| Formula | Space group | Case | Method | Remark | Result | expt. |
|---|---|---|---|---|---|---|
| CdIn$_{8}$ | I4/mmm, no. 139 | external pressure of 2 GPa | SCAN | - | electronic density of states near the Fermi level (within about 0.2 eV) 0.386 states/eV per atom | - |
| YNi$_{3}$Si$_{2}$ | P6/mmm, no. 191 | - | MACE-MPA-0 (machine-learned potential) | without LO-TO splitting | maximum zone-center phonon frequency (no LO-TO splitting) 356 cm⁻¹ | - |
| Hf$_{3}$Zn$_{5}$ | Pmmm, no. 47 | - | HSE06 | doubtful: it includes the strain energy of another functional's geometry | ΔE$_{f}$ -0.13 eV per atom | - |
| Sr$_{8}$RuPtO$_{12}$ | R$\bar{3}$, no. 148 | - | r2SCAN | - | hole effective mass m$_{h}$* harmonically averaged over directions 2.543 m_e; largest single-site spin moment (m$_{max}$) 1.492 μ_B | - |
| CF$_{5}$NS$_{2}$ | P$\bar{1}$, no. 2 | external pressure of 6 GPa | PBEsol+D3 | - | volume per atom 11.1 Å³/atom | CF5NS2 (P-1) at ambient pressure: volume 15.72 Å³/atom (diffraction) |
| GeSSe | Ima2, no. 46 | constrained to the SiSSe lattice | r²SCAN+rVV10 | - | theoretical minimum direct band gap 1.708 eV | - |
| AgAu2InSb2 | P-4m2 | - | WC | without LO-TO splitting | maximum zone-center phonon frequency (no LO-TO splitting) 155 cm⁻¹ | - |
| Mn$_{3}$Ge | P6$_{3}$/mmc, no. 194 | - | r2SCAN | - | electronic density of states near the Fermi level (within about 0.2 eV) 0.728 states/eV per atom; degree of spin polarisation around E$_{F}$ -28.37 %; largest single-site spin moment (m$_{max}$) 3.522 μ_B | ordered moment 2.4 μB (D0_19, for Mn, 77 K, composition Mn3.4Ge) |
| KAuCdS2 | P2/c | +1% uniaxial strain along [100] | HSE06 | - | m$_{e}$* 0.41 m_e | - |
| HBr | I4mm, no. 107 | - | r²SCAN+D3(BJ) | doubtful | volume per atom 23.6 Å³/atom | HBr (Cmc21): volume 23.36 Å³/atom (diffraction) |
| PSF3 | Pmn21 | at 2 GPa | rev-vdW-DF2 | - | hole effective mass m$_{h}$* harmonically averaged over directions 1.722 m_e | - |
| SrSn2Se3 | Immm | +1.2% uniaxial strain along [010] | PET-OMAD-S (machine-learned potential) | - | E$_{strained}$ − E$_{unstrained}$ 1.407 meV/atom; stress along the uniaxial loading direction (positive for tension) 1.331 GPa | - |
| NbWPd8 | P4/m | - | SCAN | - | electronic density of states near the Fermi level (within about 0.2 eV) 0.633 states/eV per atom | - |
| orthorhombic lithium aluminum selenide | Pmm2 | - | r2SCAN | - | volume per atom 22.8 Å³/atom | - |
| TlSrF$_{3}$ | Pm$\bar{3}$m, no. 221 | - | r2SCAN | doubtful: two programs disagree under PBEsol | theoretical band gap 4.89 eV | - |
| FeCo$_{2}$Ni | I$\bar{4}$m2, no. 119 | under biaxial strain of -1.6% in the (001) plane | HISS | - | theoretical band gap 0.00 eV | - |